Calculated properties

vdW-DF3-opt2 predicts that D03 Fe3Ga has a bulk modulus of 189 GPa. HSE06 predicts that CdSb (Pbca) has a computed least direct gap of 0.77 eV. HSEsol predicts that BaV2O6·H2O (P212121) has an elastic constant C33 of 37.2 GPa, an elastic constant C44 of 13.6 GPa and an elastic constant C66 of 27.4 GPa. r2SCAN0 predicts that YVO4 (I41/amd) (on the r2SCAN structure) has a computed band gap of 5.55 eV. In experiments on YVO4 (I41/amd), the band gap is 3.5 eV (host of activated phosphor). r2SCANh predicts that Cs2Ba3(P2O7)2 (P212121) has a computed band gap of 6.40 eV. rev-vdW-DF2 predicts that alpha-SnO has a lattice constant a of 3.844 Å and a lattice constant c of 4.870 Å. Experiment gives it a = 3.8, c = 4.82 Å (B10 or B11 type). r2SCAN+rVV10, corrected for spin-orbit coupling gives Tl3VS4 (I-43m) a formation energy of -0.67 eV per atom. PBEsol gives D8m Cr5Si3 a lattice constant a of 8.988 Å and a lattice constant c of 4.532 Å. When it is measured, a = 9.16, c = 4.64 Å (tetragonal). HSE06 predicts that NaCl-type LaP has a computed band gap of 0.13 eV. BEEF-vdW gives KPb2Cl5 (P21/c) a formation energy of -1.55 eV per atom. BEEF-vdW predicts that Bi12GeO20 (I23) has a bulk modulus of 49 GPa. As measured, it has a bulk modulus of 63 GPa (powder, synchrotron X-ray diffraction under pressure). PET-OMATPES (a learned potential that was trained on r2SCAN), at its own relaxed structure and not DFT's gives L12 ThRh3 a volume of 17.4 Å³ per atom. In experiments on it, the volume is 17.82 Å³/atom (diffraction). optB86b-vdW predicts that rock-salt TiC (Fm-3m) has a bulk modulus of 260 GPa. In the lab, it shows a bulk modulus of 242 GPa (NaCl structure, from elastic constants). r2SCANh predicts that skutterudite IrAs3 has a formation energy of -0.55 eV per atom. PBE0 gives CsGdHgSe3 (Cmcm) (structure from r2SCAN with the rVV10 vdW correction) a computed band gap of 3.00 eV. As measured, CsGdHgSe3 (Cmcm) has a band gap of 2.53 eV (orthorhombic, single crystal, (001) face). BEEF-vdW gives perovskite HoCoO3 a lattice constant a of 5.519 Å, a lattice constant b of 7.413 Å and a lattice constant c of 5.163 Å. Experiment gives it a = 5.416, b = 7.375, c = 5.144 Å (diffraction, on the paper's own axes).